We ran HSE on a sheet of MnMgSSe (remark: not the ground state) and found that its largest spin moment on one atom is 4.459 μB. We ran revPBE on ordered Ge$_{0.5}$Si$_{2.5}$N$_{4}$ in Pm (+1.5% isotropic strain within the (001) plane) and found that its theoretical smallest direct gap is 4.072 eV. Experiment gives In2Pt (Fm-3m) a volume of 21.37 Å³/atom (diffraction). We ran r²SCAN on fluorite-type In$_{2}$Pt and found that its volume is 22.0 Å³/atom. We ran PBE+D3(BJ) on Sn5O6 in P21/c (+2% uniaxial strain along [001]) and found that its energy relative to the unstrained cell is 1.353 meV/atom and its uniaxial stress, positive in tension is 1.345 GPa. We ran GGA-PBEsol on ISbZn$_{2}$ in P-6m2 (lattice parameters set to Zn$_{2}$AsI values) and found that its density of states at the Fermi level is 0.308 states/eV per atom and its mean Fermi velocity is 7.943 10⁵ m/s. We ran r²SCAN on Sn2ZrNbO6 in R3m and found that its density of states within about 0.2 eV of the Fermi level is 0.535 states/eV per atom. When CrMoO$_{6}$ in Pm is calculated with PBE+D3(BJ), the volume is 14.9 Å³/atom. When AlCeNi$_{4}$ in Cmmm is calculated with MACE-MPA-0 (machine-learned potential), the volume is 14.3 Å³/atom. When an ultrathin sheet of PdPtS$_{2}$Se$_{2}$ (biaxial strain ε$_{∥}$ = -0.8%) is calculated with HSE, the theoretical smallest direct gap is 2.350 eV. We ran GGA-PBEsol on matlockite-type CaFI (remark: doubtful) and found that its hole mass (harmonic mean over directions) is 0.811 m_e. We ran PET-OMAD-S (machine-learned potential) on Au$_{4}$O$_{3}$S$_{3}$ in C2 (+1% isotropic strain within the (001) plane) and found that its volume is 16.9 Å³/atom. When Al$_{4}$Sr in I4/mmm is calculated with LDA (VWN), the density of states within about 0.2 eV of the Fermi level is 0.258 states/eV per atom.